1. cubic perovskite AgZnF3: r²SCAN mean atomic volume 12.7 Å³/atom; vs measured: volume = 11.77 Å³/atom (diffraction)
2. In3Al2PSb4 in C2, #5, biaxial ε∥ = -3%, (001) plane: HSE mean atomic volume 29.3 Å³/atom
3. Pb2CrWO6 in Fm-3m, #225, +0.8% [110] uniaxial strain: CHGNet 0.3.0 (machine-learned potential) mean atomic volume 13.1 Å³/atom
4. Pd2Au8InSn in P-1, -2.25% biaxial strain in the (001) plane: GGA-PBEsol mean atomic volume 17.1 Å³/atom
5. Fe3Ge in Fm-3m, #225, FM: mBEEF (remark: doubtful) mean atomic volume 11.6 Å³/atom; vs measured: Fe3Ge (P63/mmc): volume = 12.21 Å³/atom (diffraction)
6. C7H6N4S in P-1, #2, pressure: 1.5 GPa: PET-OMat-S+D3(BJ) (machine-learned potential) mean atomic volume 9.7 Å³/atom; vs measured: C7H6N4S (P-1) at ambient pressure: volume = 11.13 Å³/atom (100 K, diffraction)
7. YNaSn2S4 in P2/m: SevenNet-l3i5 (machine-learned potential) mean atomic volume 24.1 Å³/atom
8. CsInMo2O8 in P-3m1, #164, -1.2% [11-20] uniaxial strain: MACE-MPA-0 (machine-learned potential) mean atomic volume 22.5 Å³/atom
9. W2Hf3C5 in R-3m, #166: PET-OMat-S (machine-learned potential) mean atomic volume 11.7 Å³/atom
10. TiCo2PdSi4 in Pm: r²SCAN mean atomic volume 13.0 Å³/atom
11. C5H13Cl3N2Zn in P2_1, #4, pressure: 4 GPa: r2SCAN+D3(BJ) mean atomic volume 9.1 Å³/atom; vs measured: C5H13Cl3N2Zn (P21) at ambient pressure: volume = 11.21 Å³/atom (293 K, diffraction)
12. Y2CBrCl in Cm, #8, R3m-ordered: rev-vdW-DF2 mean atomic volume 22.5 Å³/atom
13. MnPd2Al in P4/mmm, #123: DFT-LDA (remark: not the ground state) mean atomic volume 13.7 Å³/atom
14. RbBaTeF in P4/nmm, #129: r²SCAN mean atomic volume 32.5 Å³/atom
15. SbAlO3 in R3m, #160: rSCAN mean atomic volume 11.3 Å³/atom
16. Pb4GeSTe4 in I4mm, #107: PET-OMat-S (machine-learned potential) mean atomic volume 33.5 Å³/atom
17. AlBiO3 in C2/m: GGA-PBEsol mean atomic volume 12.1 Å³/atom
18. Ti2VSi3 in Amm2, #38, biaxial ε∥ = +1%, (010) plane: DFT-LDA mean atomic volume 13.5 Å³/atom
19. TiV2Ga3 in Cmmm, #65: GGA-PBEsol mean atomic volume 14.0 Å³/atom
20. montroydite (HgO) in Pnma, -2.4% biaxial strain in the (010) plane: HSE06+D3 mean atomic volume 16.8 Å³/atom; vs measured: unstrained HgO (Pnma): volume = 16.07 Å³/atom (diffraction)
21. Ga3As2Se in P-3m1, #164: GGA-PBEsol mean atomic volume 19.1 Å³/atom
22. RbYIn2Cl6 in R3, #146: GGA-PBEsol mean atomic volume 33.4 Å³/atom
23. Xe in Fmmm, #69: r2SCAN+rVV10 mean atomic volume 63.8 Å³/atom
24. PbTa2O2F8 in P-1: rev-vdW-DF2 mean atomic volume 16.3 Å³/atom
25. Pb4Cd2Se3Te3 in Cm, #8: r²SCAN mean atomic volume 29.8 Å³/atom
26. Nb5MnAu4 in P4/mmm, #123: r²SCAN mean atomic volume 16.8 Å³/atom
27. Au4Ag4Sn in I4/mmm, #139: MACE-MPA-0 (machine-learned potential) mean atomic volume 18.7 Å³/atom
28. LaPtSnSi in Cmcm, #63: optB86b-vdW mean atomic volume 22.5 Å³/atom
29. 27H-SiC in P3m1: r²SCAN mean atomic volume 10.3 Å³/atom; vs measured: SiC (24-layer polytype, R3m): volume = 10.37 Å³/atom (diffraction)
30. LiScHf2O6 in R3, #146: GGA-PBEsol mean atomic volume 11.6 Å³/atom
31. Ta3FePd in Cmme: EAM (force field) mean atomic volume 16.2 Å³/atom
32. Zn2HgS2Te in Cm, #8: WC mean atomic volume 23.5 Å³/atom